* SnGe4 (space group I41/a), (100) surface, 9.2 Å film, hydrogen-capped: GGA-PBEsol ionisation energy 4.7 eV
* PbCdBr2I2 (space group C2/m), free-standing 2D crystal, number of layers: 3: HSE06+D3(BJ) ionisation energy 7.0 eV
* YWN3 (space group Pmc21), (010) surface, 5.9 Å film: DFT-LDA ionisation energy 5.6 eV
* (010) LiMnF4 surface (space group P21/c), 11.6 Å thick film: LDA+U ionisation energy 7.9 eV
* (010) ordered Cd0.6Zn0.4Se0.2Te0.8 surface (space group Imm2), 8.8 Å thick film: HSE06 hybrid DFT ionisation energy 5.7 eV
* (11-20) ordered Hg0.25Zn0.75S0.75Te0.25 surface (space group P3m1), 8.0 Å thick film: GGA-PBEsol ionisation energy 5.5 eV
* At2Br, I_Br defect in a sheet, 1/12 substitution: GGA-PBEsol (remark: doubtful) ionisation energy 5.8 eV
* (010) VNbO4 surface (space group Pbcn), 5.7 Å thick film: r2SCAN meta-GGA ionisation energy 4.7 eV
* AlCl3, Pb_Al defect in a sheet, 1/8 substitution: HISS ionisation energy 7.7 eV
* (11-20) HgZn2Te3 surface (space group P3m1), 8.8 Å thick film: DFT-LDA ionisation energy 5.4 eV
* (11-20) ordered Cs0.5Rb0.5LaO2 surface (space group P-6m2), 5.6 Å thick film: HSEsol ionisation energy 3.1 eV
* (010) NiYb surface (space group Pnma), 5.8 Å thick film: HSE06 hybrid DFT ionisation energy 3.2 eV
* (100) K2CaSn2S4 surface (space group C2/m), 19.5 Å thick film: TM ionisation energy 4.1 eV
* CrOCl, N_O defect in a sheet, 12.5% N substitution: r2SCAN meta-GGA (remark: doubtful) ionisation energy 6.5 eV
* SbSeO (space group C2), free-standing 2D crystal, 1L: rVV10 ionisation energy 5.0 eV
* (110) MnSn4Te5 surface (space group I4), 6.9 Å thick film: GGA-PBEsol (remark: not the ground state) ionisation energy 4.0 eV
* (100) Be4CdTe5 surface (space group I-4m2), 8.1 Å thick film: r2SCAN meta-GGA ionisation energy 5.1 eV
* ordered W0.5Mo0.5S0.5Se1.5, neutral v_Se defect (site 1 of 3) in a sheet, 36-atom supercell: GGA-PBEsol (remark: doubtful) ionisation energy 5.5 eV
* Hf3S2Se2Te2 (space group C2), free-standing 2D crystal, number of layers: 2: mBEEF ionisation energy 5.8 eV
* Cd5S2Se3 (space group Imm2), (100) surface, 8.5 Å film: HSEsol ionisation energy 6.4 eV
* (010) Ca3SiO4Br2 surface (space group P-1), 14.6 Å thick film: HSE06 hybrid DFT ionisation energy 6.9 eV
* (110) TlCuHfS3 surface (space group Cmcm), 10.6 Å thick film: GGA-PBEsol ionisation energy 5.1 eV
* Mg2Cd3Se2Te3 (space group Imm2), (100) surface, 8.9 Å film: SCAN+rVV10 (remark: doubtful: the cells may differ in a second way, such as a distortion that only some of them made, so their differences needn't come from the stated change) ionisation energy 5.7 eV
* (10-10) MgSc2SnO6 surface (space group P-3m1), 11.6 Å thick film: mBEEF ionisation energy 5.6 eV
* (11-20) SrZn2P2 surface (space group P-3m1), 8.1 Å thick film: optB86b-vdW ionisation energy 4.1 eV [observed: SrZn2P2 (P-3m1): ionisation energy = 5 eV (powder, photoelectron yield spectroscopy)]
* In2PAs (space group Cm), (010) surface, 6.3 Å film: r2SCAN meta-GGA ionisation energy 5.3 eV
* K2UF6 (space group P-62m), (10-10) surface, 22.7 Å film: r2SCAN meta-GGA ionisation energy 3.8 eV
* (100) In2AlN3 surface (space group I-4m2), 8.4 Å thick film: r2SCAN meta-GGA ionisation energy 5.3 eV
* In5N2PAs2 (space group Imm2), (100) surface, 5.9 Å film: HSE06 hybrid DFT ionisation energy 5.3 eV
* (110) Ag2PdO2 surface (space group C2/m), 8.5 Å thick film: r2SCAN+rVV10 ionisation energy 5.5 eV
* (010) ZnGaNO surface (space group Pmc21), 16.7 Å thick film: HSE12s ionisation energy 6.5 eV
* Sc3GaN4 (space group C2/m), (010) surface, 4.7 Å film: HSE06 hybrid DFT ionisation energy 4.0 eV